Computed values

According to r²SCAN, rhombohedral MnPtSb2Ti2 (R3m) has a mean atomic volume of 19.2 Å^3/atom.

According to r²SCAN, LiCu2F6 (C2) has a mean atomic volume of 10.1 Å^3/atom.

According to r2SCANh, CoF3 (C2/c) has a mean atomic volume of 12.0 Å^3/atom. In experiments on CoF3 (R-3c), the volume is 12.09 Å³/atom (diffraction).

According to GGA-PBE, orthorhombic K2PtS2 (Immm) has a mean atomic volume of 25.0 Å^3/atom. Experiment gives it a volume of 23.82 Å³/atom (diffraction).

According to r²SCAN, orthorhombic BiHf3Ni3Pb2 (Imm2) has a mean atomic volume of 19.6 Å^3/atom.

At the r2SCANh level, chalcopyrite BCuS2 shows a mean atomic volume of 14.1 Å^3/atom.

At the r²SCAN level, tetragonal F11Nb2Rb2 (I4/mmm) shows a mean atomic volume of 18.9 Å^3/atom.

At the r²SCAN level, orthorhombic AuKSb (Cmcm) shows a mean atomic volume of 35.1 Å^3/atom.

According to r²SCAN, triclinic Cu3NiO4 (P-1) has a mean atomic volume of 9.7 Å^3/atom.

At the r²SCAN level, orthorhombic GdLiO2 (Pnma) shows a mean atomic volume of 12.9 Å^3/atom.

At the r²SCAN level, monoclinic AgO4VZn (Pc) shows a mean atomic volume of 15.1 Å^3/atom.

According to r²SCAN, trigonal BaEuSi4 (P-3m1) has a mean atomic volume of 23.2 Å^3/atom.

According to GGA-PBE, suredaite (PbS3Sn) has a mean atomic volume of 25.2 Å^3/atom.

At the r²SCAN level, monoclinic BiGdO6Sr2 (P21/c) shows a mean atomic volume of 15.1 Å^3/atom.

According to r2SCANh, orthorhombic CaHfO3 (Imma) has a mean atomic volume of 12.8 Å^3/atom.

At the r²SCAN level, orthorhombic FeH3Nb (Cmcm) shows a mean atomic volume of 7.3 Å^3/atom.

According to r2SCAN+U, colquiriite-type F6FeLiSr has a mean atomic volume of 13.5 Å^3/atom.

According to r2SCAN+U, cubic CaCeCs2I6 (Fm-3m) has a mean atomic volume of 49.8 Å^3/atom.

According to r²SCAN, hexagonal AlCaGe (P-6m2) has a mean atomic volume of 22.8 Å^3/atom.

According to r2SCAN+U, rhombohedral BeCo3NiO8 (R3m) has a mean atomic volume of 9.0 Å^3/atom.

At the r2SCAN+rVV10 level, tetragonal Au2Br6Tc (I4/m) shows a mean atomic volume of 30.1 Å^3/atom.

At the r²SCAN level, Ba2P7I (P21/m) shows a mean atomic volume of 27.3 Å^3/atom.

At the GGA-PBE level, orthorhombic CaCuSn (Pnma) shows a mean atomic volume of 22.5 Å^3/atom.

According to r²SCAN, cubic N4Si3 has a mean atomic volume of 8.2 Å^3/atom. Experimentally, N4Si3 (P63/m) has a volume of 10.40 Å³/atom (295 K, diffraction).